Simulation summary

According to PBE, Si3CGe2 (space group #8) has an electronic density of states near the Fermi level (within about 0.4 eV) of 0.143 states/eV per atom.

According to LDA, Sr2ZrRuO6 (space group #127) has an electronic density of states near the Fermi level (within about 0.4 eV) of 0.364 states/eV per atom.

At the PBE+D3 level, Ca3Ga8 (space group Immm) (-1% biaxial strain in the (001) plane) shows an electronic density of states near the Fermi level (within about 0.4 eV) of 0.347 states/eV per atom.

According to PBEsol, Ti4Co7Ge3Si3 (space group #160) (at 4 gigapascals) has an electronic density of states near the Fermi level (within about 0.4 eV) of 0.736 states/eV per atom.

According to optB88-vdW, WNb3S7Se (space group P3m1) (remark: doubtful) has an electronic density of states near the Fermi level (within about 0.4 eV) of 0.540 states/eV per atom.

At the PBE level, CoNi4Si10 (space group #139) shows an electronic density of states near the Fermi level (within about 0.4 eV) of 0.251 states/eV per atom.

According to LDA, CoNiSi4 (space group R-3m) (-1% biaxial strain in the (10-10) plane) has an electronic density of states near the Fermi level (within about 0.4 eV) of 0.205 states/eV per atom.

At the PBE level, Ni3Cu4Al5 (space group Cmm2) shows an electronic density of states near the Fermi level (within about 0.4 eV) of 0.460 states/eV per atom.

At the PBE level, LuLaIr6B4 (space group #191) (under uniaxial strain of +1.5% in the [0001] direction) shows an electronic density of states near the Fermi level (within about 0.4 eV) of 0.357 states/eV per atom and a σ_uniaxial (tensile > 0) of 4.013 GPa.

At the BLYP level, Ru2Co2NiSi10 (space group #8) (ε_biax = +2% in the (001) plane) shows an electronic density of states near the Fermi level (within about 0.4 eV) of 0.381 states/eV per atom.

At the PBE level, FeCo6Pt7 (space group #123) (ε_biax = -1.5% in the (001) plane) shows an electronic density of states near the Fermi level (within about 0.4 eV) of 1.089 states/eV per atom, a spin polarization around the Fermi energy of -57.12 %, a maximum atom-resolved spin moment of 2.944 Bohr magnetons, a ΔE vs. the undeformed cell of 6.485 meV atom⁻¹ and an average in-plane stress (σxx + σyy)/2 (tensile > 0) of -5.384 GPa.

According to PBEsol, ordered Hf0.25Zr0.75Se2 (space group #65) (remark: doubtful) has an electronic density of states near the Fermi level (within about 0.4 eV) of 0.427 states/eV per atom.

At the optB86b-vdW level, rock-salt HfN (space group Fm-3m) shows an electronic density of states near the Fermi level (within about 0.4 eV) of 0.292 states/eV per atom, an isotropic shear modulus μ (Hill approximation) of 164.2 GPa, a Young's modulus E in the Hill approximation of 412.8 GPa, an elastic stiffness c11 of 498.2 GPa, an elastic stiffness c12 of 247.2 GPa and an elastic stiffness c13 of 107.2 GPa. In experiments on HfN (Fm-3m), the shear modulus is 174 GPa (rock salt), the Young's modulus is 530 GPa (fcc), the C11 is 679 GPa (rock salt) and the C12 is 119 GPa (295 K, neutron scattering).

According to r2SCAN+D3(BJ), LiAuSb (space group #215) has an electronic density of states near the Fermi level (within about 0.4 eV) of 0.414 states/eV per atom and an energy relative to the F-43m ordering of 98.61 meV atom⁻¹.

At the PBE+D3(BJ) level, Nb3MoS8 (space group #8) (ε_biax = +2.4% in the (100) plane) shows an electronic density of states near the Fermi level (within about 0.4 eV) of 0.532 states/eV per atom, a ΔE vs. the undeformed cell of 14.94 meV atom⁻¹ and an average in-plane stress (σxx + σyy)/2 (tensile > 0) of 5.550 GPa.

At the PBE+D3(BJ) level, NbW3S8 (space group #25) (under uniaxial strain of +1.2% in the [001] direction) shows an electronic density of states near the Fermi level (within about 0.4 eV) of 0.227 states/eV per atom, a ΔE vs. the undeformed cell of 1.688 meV atom⁻¹ and a σ_uniaxial (tensile > 0) of 2.629 GPa.